Task: estimate the r2SCAN meta-GGA result for Ta_Hf in tetragonal HfSrO3 (I4/mcm, #140) (12.5% Ta doping).
Answer: cell parameter a 5.732 Å, c lattice constant 8.280 Å, ⟨dNN⟩ (dopant site, 6-fold coordination) 2.024 Å and volumetric strain based on volume per atom -0.539 %

Q: What does r2SCAN meta-GGA give for Mg substituting for Ti (14-fold site) in Ti3Ru (P4/mmm) (1 in 24)?
A: The cell parameter a is 3.079 Å, the c lattice constant is 6.702 Å, the ⟨dNN⟩ (dopant site, 14-fold coordination) is 3.051 Å and the volumetric strain based on volume per atom is 0.733 %.

Q: What does r2SCAN meta-GGA give for Pb_Sc in cubic Sc4C3 (I-43d, #220) (1 out of 16)?
A: The cell parameter a is 7.252 Å, the ⟨dNN⟩ (dopant site, 3-fold coordination) is 2.341 Å and the volumetric strain based on volume per atom is 1.976 %.

Task: estimate the HSE06 hybrid DFT result for trigonal AlGaPAs (P3m1, #156).
Answer: cell parameter a 3.930 Å, c lattice constant 6.465 Å, density ρ 3.890 g/cm3, avg. NN distance rNN 2.394 Å and smallest interatomic separation 2.378 Å

Task: estimate the r2SCAN meta-GGA result for orthorhombic TiZr2N (Immm, #71).
Answer: cell parameter a 3.326 Å, lattice constant b 4.083 Å, c lattice constant 9.967 Å, density ρ 5.994 g/cm3, avg. NN distance rNN 2.148 Å and smallest interatomic separation 2.042 Å

Task: estimate the HSE06 hybrid DFT result for Pt_Mg (site 2 of 2) in trigonal Mg2SiO4 (P-3m1, #164) (1 out of 12).
Answer: cell parameter a 5.973 Å, c lattice constant 4.820 Å, ⟨dNN⟩ (dopant site, 6-fold coordination) 2.238 Å and volumetric strain based on volume per atom 1.943 %

Task: estimate the r2SCAN meta-GGA result for Sn_In in tetragonal Al4InP5 (I-4m2, #119) (1 out of 5).
Answer: cell parameter a 3.926 Å, c lattice constant 27.85 Å, ⟨dNN⟩ (dopant site, 4-fold coordination) 2.522 Å and volumetric strain based on volume per atom -0.163 %

Task: estimate the HSE06 hybrid DFT result for InAlTe3 (Cc).
Answer: cell parameter a 7.468 Å, lattice constant b 13.20 Å, c lattice constant 7.381 Å, density ρ 4.987 g/cm3, avg. NN distance rNN 2.633 Å and β (conventional cell) 106.2 °

Task: estimate the r2SCAN meta-GGA result for Cu_Pt in orthorhombic PtSi (Pnma, #62) (12.5% Cu doping).
Answer: cell parameter a 5.556 Å, lattice constant b 3.594 Å, c lattice constant 5.958 Å, ⟨dNN⟩ (dopant site, 10-fold coordination) 2.620 Å and volumetric strain based on volume per atom -1.356 %

Q: What does r2SCAN meta-GGA give for Ga_Ru in tetragonal Al3Ru2 (I4/mmm, #139) (1 out of 18)?
A: The cell parameter a is 3.082 Å, the c lattice constant is 14.33 Å, the ⟨dNN⟩ (dopant site, 14-fold coordination) is 2.825 Å and the volumetric strain based on volume per atom is 0.694 %.

Q: What does r2SCAN meta-GGA give for Ge_Al in YAP (AlYO3) (1 out of 8)?
A: The cell parameter a is 5.397 Å, the lattice constant b is 7.430 Å, the c lattice constant is 5.207 Å, the ⟨dNN⟩ (dopant site, 6-fold coordination) is 2.037 Å and the volumetric strain based on volume per atom is 2.576 %.

Task: estimate the r2SCAN meta-GGA result for hexagonal Nb2Ta5N7 (P-6m2, #187).
Answer: cell parameter a 2.941 Å and c lattice constant 20.18 Å

Q: What does HSE06 hybrid DFT give for durangite (AlNaAsO4F)?
A: The cell parameter a is 6.611 Å, the lattice constant b is 8.519 Å, the c lattice constant is 7.057 Å, the density ρ is 3.857 g/cm3, the avg. NN distance rNN is 1.798 Å and the β (conventional cell) is 115.7 °.
Experiment gives it a density of 3.915 g/cm³ (durangite, monoclinic, calculated from X-ray cell).

Task: estimate the r2SCAN meta-GGA result for Mg_In (site 1 of 3) in trigonal GaIn3Sc2N6 (P3m1, #156) (1 out of 9).
Answer: cell parameter a 3.220 Å, c lattice constant 15.54 Å, ⟨dNN⟩ (dopant site, 6-fold coordination) 2.306 Å and volumetric strain based on volume per atom -0.858 %

Q: What does r2SCAN meta-GGA give for hexagonal NbTaIn2N4 (P-6m2, #187)?
A: The cell parameter a is 3.097 Å and the c lattice constant is 11.12 Å.

Q: What does r2SCAN meta-GGA give for monoclinic Sr3Ba11 (C2/m, #12)?
A: The cell parameter a is 22.11 Å, the lattice constant b is 18.97 Å and the c lattice constant is 4.429 Å.

Task: estimate the r2SCAN meta-GGA result for Zn substituting for Ga (next to 1 As and 3 Sb) in Ga2AsSb (Pmn21) (1 in 16).
Answer: cell parameter a 4.155 Å, lattice constant b 8.360 Å, c lattice constant 5.885 Å, ⟨dNN⟩ (dopant site, 4-fold coordination) 2.550 Å and volumetric strain based on volume per atom -0.410 %

Task: estimate the HSE06 hybrid DFT result for monoclinic MnGeO3 (remark: not the ground state).
Answer: cell parameter a 9.958 Å, lattice constant b 9.323 Å, c lattice constant 5.298 Å, density ρ 4.856 g/cm3, avg. NN distance rNN 1.815 Å and β (conventional cell) 102.5 °
As measured, MnGeO3 (C2/c) has a = 9.914, b = 9.273, c = 5.274 Å (298 K, neutron powder diffraction, on the paper's own axes). As measured, MnGeO3 (orthopyroxene, Pbca) has a density of 4.777 g/cm³ (calculated from lattice constants, X-ray diffraction).

Task: estimate the r2SCAN meta-GGA result for S_C (site 1 of 3) in moissanite-6H (SiC) (1 out of 24).
Answer: cell parameter a 3.099 Å, c lattice constant 15.23 Å and volumetric strain based on volume per atom 2.220 %

Q: What does rVV10 give for F_S in 1T-VS2 (P-3m1, #164) (5.56% F doping)?
A: The cell parameter a is 3.260 Å, the c lattice constant is 5.796 Å, the ⟨dNN⟩ (dopant site, 3-fold coordination) is 2.222 Å and the volumetric strain based on volume per atom is 0.623 %.

Task: estimate the r2SCAN meta-GGA result for Ta_Ga in chalcopyrite GaCuSe2 (1 out of 10).
Answer: cell parameter a 5.612 Å, c lattice constant 11.17 Å, ⟨dNN⟩ (dopant site, 4-fold coordination) 2.506 Å and volumetric strain based on volume per atom 0.797 %

Q: What does r2SCAN meta-GGA give for hexagonal Nb4C2SiSn (P-6m2, #187)?
A: The cell parameter a is 3.246 Å and the c lattice constant is 13.06 Å.

Task: estimate the r2SCAN meta-GGA result for Ag_Mn in stannite InMn2CuSe4 (1 out of 8).
Answer: cell parameter a 5.807 Å, c lattice constant 11.75 Å, ⟨dNN⟩ (dopant site, 4-fold coordination) 2.614 Å and volumetric strain based on volume per atom 0.335 %

Q: What does r2SCAN meta-GGA give for Nb8Pb (I4/mmm)?
A: The cell parameter a is 9.961 Å, the c lattice constant is 3.402 Å, the density ρ is 9.350 g/cm3, the avg. NN distance rNN is 2.828 Å and the mean interatomic distance between niobium and its 14 nearest neighbouring atoms is 3.086 Å.